Simulation summary

formula  space group  case  theory  remark  result  lab value
ZrTiP2Cl2  Pm, monoclinic  2D sheet, 1 ML  LDA  doubtful  electron affinity 4.9 eV  -
(101)-oriented tetragonal platinum(II) sulfide surface  -  12.1 Å slab  r²SCAN  -  mean distance to the nearest neighbour 2.283 Å; distance between the film's outermost nuclei 10.45 Å; shortest distance between two atoms 2.227 Å  -
(10-10)-oriented SiGe surface  R-3m, rhombohedral  3.4 Å thick hydrogen-passivated film  HSE06@PBE  -  calculated band gap 3.1 eV  Si0.5Ge0.5 (alloy, amorphous): optical gap 1.43 eV (film, hydrogenated a-Si,Ge:H, about 50 at.% Ge, magnetron sputtered, Tauc plot)
(010)-oriented WNbO4 surface  Cmmm, orthorhombic  14.1 Å slab  GGA-PBEsol  -  surface energy 1.2 J/m2  -
CsCrCl3 (cesium chromium trichloride)  C2/m, monoclinic  (010) slab, 14.2 Å slab  GGA-PBEsol  not the ground state  surface energy 0.2 J/m2  -
CdPd15Si8  Cm, monoclinic  -  r²SCAN  -  density of states within about 0.4 eV of the Fermi level 0.227 states/eV per atom  -
hexagonal-diamond germanium  -  -  PET-MAD-S 1.6 (machine-learned potential)  -  volume 23 Å³/atom  Ge (Fd-3m): volume 22.63 Å³/atom (298 K, diffraction)
TiO2 (titanium dioxide)  Pnma, orthorhombic  (001) slab, 18.0 Å slab  GGA-PBEsol  -  surface energy 0.8 J/m2  TiO2 (rutile, P42/mnm): mean surface energy 2.2 J/m² (surface enthalpy)
(10-10)-oriented wurtzite aluminum nitride surface  -  10.9 Å slab  MEAM (force field)  -  surface energy 1.6 J/m2  -
(111)-oriented CaF2-type cobalt disilicide surface  -  18.3 Å slab  LDA  -  surface energy 1.8 J/m2  -
(010)-oriented CoAgAs4 surface  P21/c, monoclinic  9.0 Å slab  GGA-PBE  -  calculated band gap 0.0 eV  -
(110)-oriented MnCo surface  Pm-3m, cubic  7.9 Å slab  GGA-PBEsol  -  work function 4.8 eV  -